Simulation summary

When tetragonal ZnAgAu₂ (P4/mmm) (under an applied pressure of 12 GPa) is calculated with r²SCAN+SOC, the volume per atom is 15 Å^3/atom.

When rhombohedral Al₃GaBAs₅ (R3m) ((0001) plane strained biaxially by -0.75%) is calculated with DFT (r2SCAN), the volume per atom is 21 Å^3/atom.

When rhombohedral CdK₄AsP (R3m) is calculated with r²SCAN+rVV10, the volume per atom is 37 Å^3/atom.

When cubic In₂AuPd (Fm-3m) is calculated with SCAN, the volume per atom is 18 Å^3/atom.

When tetragonal CoZr₂As₄ (P-4m2) is calculated with HSE12s+SOC, the volume per atom is 18 Å^3/atom.

When Hf2Sn (Cmmm) is calculated with DFT (LDA), the volume per atom is 20 Å^3/atom.

When tetragonal HfGeP (P4/nmm) is calculated with PET-MAD-S 1.6 (machine-learned potential), the volume per atom is 18 Å^3/atom.

When monoclinic Al₂S₃ (C2/m) ((001) plane strained biaxially by -3%) is calculated with HSE06+D3(BJ), the volume per atom is 21 Å^3/atom.

When hexagonal ZnS (P6₂22) is calculated with SCAN+rVV10, the volume per atom is 18 Å^3/atom. Measurements on ZnS (8-layer polytype, P63mc) find a volume of 19.71 Å³/atom (diffraction).

When tetragonal Al₃Co₄W (I4/mmm) is calculated with hybrid DFT (HSE06), the volume per atom is 12 Å^3/atom.

When fluorite-type LaH2 (Fm-3m) (+1% biaxial strain in the (110) plane) is calculated with DFT (LDA), the volume per atom is 14 Å^3/atom. When unstrained LaH2 (Fm-3m) is measured, the volume is 15.00 Å³/atom (diffraction).

When orthorhombic Ga₃Ir₃TiHf₂Mg₃ (Imm2) ((001) plane strained biaxially by +3.6%) is calculated with DFT (PBEsol), the volume per atom is 16 Å^3/atom.

When BiSeCl (P3m1) is calculated with DFT (LDA), the volume per atom is 28 Å^3/atom.

When Ga5N4P (Imm2) is calculated with hybrid DFT (HSE06), the volume per atom is 13 Å^3/atom.

When orthorhombic CoPS (Pmn2₁) (-2% uniaxial deformation along [100]) is calculated with DFT (r2SCAN), the volume per atom is 13 Å^3/atom.

We ran PET-MAD-S 1.6 (machine-learned potential) on rhombohedral AuCsF₆ (R-3) and found that its volume per atom is 18 Å^3/atom.

We ran DFT (PBEsol) on hexagonal NiHfP (P-6m2) and found that its volume per atom is 14 Å^3/atom.

We ran DFT (r2SCAN) on rhombohedral AuCs₂F (R-3m) and found that its volume per atom is 36 Å^3/atom.

We ran Tersoff (force field) on rhombohedral ordered Ge₀.₇Si₀.₃ (R3m) ((11-20) plane strained biaxially by +1.6%) and found that its volume per atom is 22 Å^3/atom.

We ran OFR2 on monoclinic CdBe₂Se₃ (Cc) and found that its volume per atom is 20 Å^3/atom.

When FeC4O4 (Ibam) is calculated with rVV10, the volume per atom is 14 Å^3/atom.

We ran DFT (r2SCAN) on trigonal Co₂ZrP₂ (P-3m1) (+2% uniaxial deformation along [11-20]) and found that its volume per atom is 14 Å^3/atom.

We ran hybrid DFT (HSE06) on orthorhombic Cr₂MnMo₃V₆ (Cmmm) and found that its volume per atom is 13 Å^3/atom.

When hexagonal AlZn₂La₃Mg₃ (P-62m) is calculated with hybrid DFT (HSE06), the volume per atom is 26 Å^3/atom.

We ran DFT (PBEsol) on scheelite-type ZrSiO₄ and found that its volume per atom is 10 Å^3/atom. Measurements on ZrSiO4 (I41/a) find a volume of 9.81 Å³/atom (diffraction).

When L12 GaFe₃ (Pm-3m) ((001) plane strained biaxially by +2%) is calculated with HSE03, the volume per atom is 13 Å^3/atom. Experimentally, unstrained GaFe3 (Pm-3m) has a volume of 12.67 Å³/atom (diffraction).

We ran PET-OMAD-S+D3(BJ) (machine-learned potential) on Al3PSb2 (I-4m2) (+1% biaxial strain in the (110) plane) and found that its volume per atom is 25 Å^3/atom.

When rhombohedral GaLaF₆ (R-3) is calculated with SevenNet-l3i5 (machine-learned potential) (remark: doubtful), the volume per atom is 19 Å^3/atom.

We ran PET-OMAD-S (machine-learned potential) on cubic MgTe (F-43m) (+2% uniaxial deformation along [110]) and found that its volume per atom is 33 Å^3/atom. In the lab, unstrained MgTe (P63mc) shows a volume of 32.42 Å³/atom (diffraction).

When tetragonal Sc₂Ba₂O₅ (P4/mmm) (under an applied pressure of 3 GPa) is calculated with CHGNet 0.3.0 (machine-learned potential), the volume per atom is 16 Å^3/atom.

When orthorhombic CuPd₄ (Fmmm) is calculated with hybrid DFT (HSE06), the volume per atom is 14 Å^3/atom.

We ran PET-OMAD-S (machine-learned potential) on monoclinic ordered Hf₀.₂₅Zr₀.₇₅Pb₂ (Cm) and found that its volume per atom is 25 Å^3/atom.